DFT results

crystal  space group  system  functional  remark  result  experiment
manganese monoselenide  No. 166  -  LDA  doubtful  electron effective mass 0.64 mₑ  -
ScV2N2Br  No. 187  -  LDA  -  DOS near EF (about ±0.2 eV) 0.697 states/eV per atom  -
ordered Ga0.5Al0.5Sb0.25As0.75  No. 42  external pressure of 2 GPa  PBE  -  calculated lowest direct band-gap energy E_dir 0.871 eV  -
TiTa2W2Cr  No. 12  -  PBE  -  volume 16 Å³ per atom  -
stannic selenide  No. 122  -  r²SCAN  -  density 4.723 g/cm³; average nearest-neighbor distance ⟨dNN⟩ 2.548 Å; lattice parameter a 6.083 Å; unit-cell parameter c 10.52 Å; average Se-site bond length (2 nearest neighbors) 2.548 Å  SnSe2 (trigonal, P-3m1): density = 6.01 g/cm³
La2CuSi  P4/mmm  -  PBE  -  DOS near EF (about ±0.2 eV) 0.766 states/eV per atom; average band velocity magnitude at EF 3.382 10⁵ m/s  -
cubic Laves phase HfZn2  -  -  PBEsol  -  density 10.86 g/cm³; average nearest-neighbor distance ⟨dNN⟩ 2.704 Å; lattice parameter a 7.232 Å; average Hf-site bond length (16 nearest neighbors) 3.032 Å  a = 7.32 Å (experimental value quoted from Drašner and Blažina)
Ti5RuAlC3  No. 160  uniaxially strained by +2% along [0001]  r²SCAN  -  DOS near EF (about ±0.2 eV) 0.439 states/eV per atom; strain energy 4.738 meV/atom; axial stress under uniaxial loading (tensile positive) 5.937 GPa  -